tetragonal DyMg₅CuAg₃ (space group P4mm, no. 99) | a learned potential, at 300 K with vibrations, on a structure that the potential relaxed and DFT didn't | volume at 300 K with vibrations by a learned potential 19.63 Å³ per atom
monoclinic CsRbPd₂Te₄ (space group P2/c, no. 13) | HSE06 hybrid DFT | computed least direct gap 1.10 eV
α-PbO2-type germanium oxide | r2SCAN meta-GGA | static dielectric constant 13.0; vs experiment: GeO2 (phase not stated): static permittivity 7.44 (in the basal plane, 298 K, infrared)
cubic Dy₄Pd₅Bi₄ (space group P4̄3m, no. 215) | a learned potential, at 300 K with vibrations, on a structure that the potential relaxed and DFT didn't | volume at 300 K with vibrations by a learned potential 23.20 Å³ per atom
Pr2MgAg3Au4 (space group R-3m) | a learned potential, Reuss's bound at 300 K, on a structure that the potential relaxed and DFT didn't | Reuss bulk modulus at 300 K by a learned potential 88 GPa
trigonal ScAlCO (space group P3m1, no. 156) | r2SCAN meta-GGA | computed least direct gap 2.79 eV
monoclinic Ti₃Ni₁₅Ru₅P₆ (space group Cm, no. 8) | DFT (PBEsol) | formation energy -0.58 eV per atom
tetragonal SrMgCd₃ (space group I4̄m2, no. 119) | r2SCAN meta-GGA | volume 26.9 Å³ per atom
tetragonal Ba₂TaNb₄O₉ (space group P4/mmm, no. 123) | r2SCAN meta-GGA | computed band gap 0.00 eV
cubic LiRuGa₂ (space group Fm3̄m, no. 225) | r2SCAN meta-GGA | formation energy -0.35 eV per atom
hexagonal Na₂CdSn (space group P6₃/mmc, no. 194), wavelength: 633, thickness: 10 | r2SCAN meta-GGA | share of sunlight that a flat surface absorbs 51 % | share of daylight that a film 10 nm thick passes 15 % | width of the hyperbolic range of photon energy 0.00 eV
tetragonal germanium monotelluride (space group I4mm, no. 107) | optB86b-vdW | volume 27.0 Å³ per atom; vs experiment: GeTe (Fm-3m): volume 27.16 Å³/atom (diffraction)